Q: What does SCAN give for alpha-germanium(II) telluride (under uniaxial strain of +2.4% in the [0001] direction)?
A: The cell volume per atom is 26.9 Å3/atom.
In experiments on unstrained GeTe (Fm-3m), the volume is 27.27 Å³/atom (diffraction).

Task: estimate the DFT (PBE) result for NbTi₃Si₂Ge₂ (space group No. 47) (at p = 5 GPa).
Answer: cell volume per atom 15.2 Å3/atom

Q: What does SevenNet-l3i5 (machine-learned potential) give for ordered Sn₀.₇₅Si₀.₂₅O₂ (space group No. 65) (at p = 5 GPa)?
A: The cell volume per atom is 11.1 Å3/atom.

Q: What does MACE-MPA-0 (machine-learned potential) give for Y₂MgSe₄ (space group No. 156) (at p = 1.5 GPa)?
A: The cell volume per atom is 32.5 Å3/atom.

Task: estimate the DFT (PBE) result for perovskite potassium trifluoronickelate ((001)-plane biaxial strain: -1.5%).
Answer: cell volume per atom 13.1 Å3/atom

Q: What does DFT (PBEsol) give for Nb3Mo3CuAl (space group R3)?
A: The cell volume per atom is 15.6 Å3/atom.

Task: estimate the PET-OMAD-S (machine-learned potential) result for ordered Ba₀.₅Sr₀.₅TiO₃ (space group No. 6) ((100)-plane biaxial strain: -0.8%).
Answer: cell volume per atom 12.2 Å3/atom

Task: estimate the PET-OMAD-S (machine-learned potential) result for ordered InP₀.₂₅As₀.₅Sb₀.₂₅ (space group No. 8).
Answer: cell volume per atom 29.0 Å3/atom

Q: What does DFT (PBE) give for ordered Cs₀.₅Rb₀.₅Au (space group No. 225)?
A: The cell volume per atom is 39.7 Å3/atom.

Task: estimate the DFT (PBE) result for MgCuNCl (space group I-4m2).
Answer: cell volume per atom 13.9 Å3/atom

Task: estimate the SevenNet-0 (machine-learned potential) result for HfNbN₂ (space group No. 187).
Answer: cell volume per atom 11.3 Å3/atom

Q: What does PET-OMAD-S (machine-learned potential) give for W₂TeO₉ (space group No. 65) (at p = 5 GPa)?
A: The cell volume per atom is 14.8 Å3/atom.

Task: estimate the DFT (PBEsol) result for Pt₃Ni₄ (space group No. 12) (FM ordering).
Answer: cell volume per atom 12.6 Å3/atom

Q: What does DFT (LDA) give for ordered Hf₀.₅Zr₀.₅SnS₄ (space group No. 156)?
A: The cell volume per atom is 21.5 Å3/atom.

Task: estimate the DFT (PBEsol) result for hcp Cd (space group P63/mmc) (at 6 GPa).
Answer: cell volume per atom 19.3 Å3/atom
Measurements on Cd (P63/mmc) at ambient pressure find a volume of 21.59 Å³/atom (diffraction).

Task: estimate the DFT (PBEsol) result for ordered Cd₀.₅Zn₀.₅Se (space group No. 156).
Answer: cell volume per atom 25.2 Å3/atom

Q: What does PBE+D3(BJ) give for ordered In₀.₅Ga₀.₅Te (space group No. 160)?
A: The cell volume per atom is 32.3 Å3/atom.

Q: What does vdW-DF-cx give for NaTaS₃ (space group No. 161)?
A: The cell volume per atom is 20.9 Å3/atom.

Task: estimate the DFT (PBE) result for PbC₃O₈ (space group No. 65).
Answer: cell volume per atom 10.4 Å3/atom

Q: What does CHGNet 0.3.0 (machine-learned potential) give for Li₂SbNbO₆ (space group No. 146)?
A: The cell volume per atom is 10.9 Å3/atom.

Q: What does EAM (force field) give for AgCuAl (space group No. 156)?
A: The cell volume per atom is 15.4 Å3/atom.

Q: What does PET-OMat-S (machine-learned potential) give for Sc₃BSn (space group No. 221)?
A: The cell volume per atom is 20.2 Å3/atom.
Measurements on it find a volume of 19.10 Å³/atom (diffraction).

Q: What does DFT (PBEsol) give for chalcopyrite cadmium germanium diphosphide (space group No. 122) (under uniaxial strain of +0.75% in the [100] direction)?
A: The cell volume per atom is 22.2 Å3/atom.
Experimentally, unstrained CdGeP2 (I-42d) has a volume of 22.15 Å³/atom (diffraction).

Task: estimate the DFT (PBE) result for CsCdClI₂ (space group No. 47).
Answer: cell volume per atom 39.1 Å3/atom